DFT results

orthorhombic V3Fe2O8 [Cmc2_1] / r2SCAN+U+rVV10 / cell volume per atom: 11 Å³/atom
Mn4Fe6O12Se [I-43m] / r2SCAN+U / cell volume per atom: 16 Å³/atom
AuSbTe [C2/m] / DFT (PBEsol) / cell volume per atom: 25 Å³/atom
cubic ZnCsF3 [Pm-3m] / PBE0 / cell volume per atom: 15 Å³/atom
trigonal TiMn2S6 [P-3m1] / r2SCAN+rVV10 / cell volume per atom: 19 Å³/atom
orthorhombic PtKCs [Pnma] / DFT (PBE) / cell volume per atom: 38 Å³/atom
Ba2MgTeO6 [Fm-3m] / DFT (r2SCAN) / cell volume per atom: 13 Å³/atom
tetragonal CuCl2 [I-42d] / r2SCAN+rVV10 / cell volume per atom: 23 Å³/atom [observed: CuCl2 (C2/m): volume = 21.92 Å³/atom (diffraction)]
monoclinic MgYbC3 [C2/m] / DFT (r2SCAN) / cell volume per atom: 14 Å³/atom
monoclinic LuLiI4 [P2/c] / DFT (r2SCAN) / cell volume per atom: 39 Å³/atom
cubic HfPbF6 [Fm-3m] / hybrid DFT (HSE06) / cell volume per atom: 22 Å³/atom
cubic Co4Mn3Si [Im-3m] / DFT (r2SCAN) / cell volume per atom: 11 Å³/atom
hexagonal Re2B3 [P6_3/mmc] / DFT (r2SCAN) / cell volume per atom: 10 Å³/atom
tetragonal Al9Sc2Li [P4/mmm] / DFT (PBE) / cell volume per atom: 17 Å³/atom
hexagonal PuRb2Cl6 [P6_3mc] / r2SCAN+rVV10 / cell volume per atom: 30 Å³/atom [observed: volume = 31.11 Å³/atom (diffraction)]
monoclinic FeO2H2F [C2] / DFT (r2SCAN) / cell volume per atom: 9 Å³/atom